Simulation summary

orthorhombic samarium platinum germanide SmPtGe (space group Imm2, No. 44) was studied in GGA-PBE (remark: 4f moments left out), where its magnetization M equals 0.00 μB/atom.

BaMg5Pb3 (space group Cmcm) was studied in r²SCAN, where its average volume per atom equals 28.6 Å^3/atom.

Within r²SCAN, orthorhombic sodium bismuth oxide NaBiO2 (space group Ibam, No. 72) is found to have a magnetization M of 0.00 μB/atom.

Within r²SCAN+U, rhombohedral rubidium nickel palladium fluoride Rb2NiPdF6 (space group R-3m, No. 166) is found to have a maximum atomic magnetic moment μ_max of 1.74 μB, a saturation magnetization of 0.15 T and a ferromagnetic stabilization energy relative to the lowest competing magnetic order of -85 meV per magnetic atom.

Within HSEsol, monoclinic potassium lanthanum chloride K4La7Cl25 (space group Pm, No. 6) is found to have an average volume per atom of 26.8 Å^3/atom.

Within r²SCAN+rVV10, tetragonal LiBF4 (space group P4/n, No. 85) is found to have a ΔE_f of -3.14 eV/atom. Experimentally, LiBF4 (P3121) has a formation enthalpy of -1839 kJ/mol (298 K, reaction calorimetry).

tetragonal zirconium molybdenum oxide Zr3MoO8 (space group I-42m, No. 121) (spin polarisation off) was studied in r²SCAN, where its calculated band-gap energy equals 0.00 eV.

Within GGA-PBE, SmScF6 (space group Imma) is found to have a ΔE_f of -3.97 eV/atom.

cubic nickel silicide Ni3Si (space group Fm-3m, No. 225) was studied in r²SCAN, where its mismatch between the occupied Ni d states and those of Pd equals 0.33 eV.

Within r²SCAN, Li3Ni4CoO8 (space group C2/m) is found to have a D_calc of 5.44 g/cm³, an energy relative to competing phases of 9 meV/atom, an energy of cohesion of 4.68 eV/atom and a density of states at the Fermi level of 0.11 per eV per atom.

Within r²SCAN+U, monoclinic rubidium cobalt fluoride Rb3CoF6 (space group P2_1/c, No. 14) is found to have a calculated band-gap energy of 2.58 eV.

Within r²SCAN, cubic copper manganese sulfide CuMn2S4 (space group Fd-3m, No. 227) is found to have an average volume per atom of 17.3 Å^3/atom.

Within r²SCAN+rVV10, PbBi2Te4 (space group R3m) is found to have a magnetization M of 0.00 μB/atom.

Within r²SCAN, tetragonal scheelite BiVO4 (space group I41/a) is found to have a bulk modulus K of 140 GPa. In the lab, BiVO4 (C2/c) shows a bulk modulus of 150 GPa.

orthorhombic FeCaO2Cl (space group Cmcm, No. 63) was studied in r²SCAN+U, where its D_calc equals 3.29 g/cm³.

Within r²SCAN+U, monoclinic FeNaIO6 (space group C2, No. 5) is found to have a maximum atomic magnetic moment μ_max of 3.40 μB, a saturation magnetization of 0.00 T and a ferromagnetic stabilization energy relative to the lowest competing magnetic order of -2 meV per magnetic atom.

Within r²SCAN, orthorhombic potassium silver sulfide K3AgS2 (space group Ibam, No. 72) is found to have a magnetization M of 0.00 μB/atom.

Within r²SCAN, rhombohedral CsGd2Pt7 intermetallic (space group R-3m, No. 166) is found to have a shear modulus of elasticity of 21 GPa and an elastic modulus (E) of 55 GPa.

CsAgMnF6 (space group F-43m) was studied in r²SCAN+U, where its calculated smallest direct gap equals 1.97 eV.

Within r²SCAN, tetragonal lithium barium manganese arsenide LiBaMnAs2 (space group I-4m2, No. 119) is found to have a maximum atomic magnetic moment μ_max of 3.92 μB, a saturation magnetization of 0.41 T, a magnitude of the spin polarization at the Fermi level of 100 % and a ferromagnetic stabilization energy relative to the lowest competing magnetic order of 64 meV per magnetic atom.

Within HSE, cubic LiZrPtGa intermetallic (space group F-43m, No. 216) is found to have a calculated band-gap energy of 1.80 eV.

cubic barium nickel oxide BaNiO3 (space group Pm-3m, No. 221) was studied in r²SCAN+U, where its ΔE_f equals -1.65 eV/atom.

SrB2O4 (space group P21/c) was studied in r²SCAN, where its magnetization M equals 0.00 μB/atom.

tetragonal chromium vanadium oxide CrV2O6 (space group P4_2/mnm, No. 136) was studied in r²SCAN+U, where its maximum atomic magnetic moment μ_max equals 2.30 μB, its saturation magnetization equals 0.53 T, its magnitude of the spin polarization at the Fermi level equals 100 % and its ferromagnetic stabilization energy relative to the lowest competing magnetic order equals 34 meV per magnetic atom.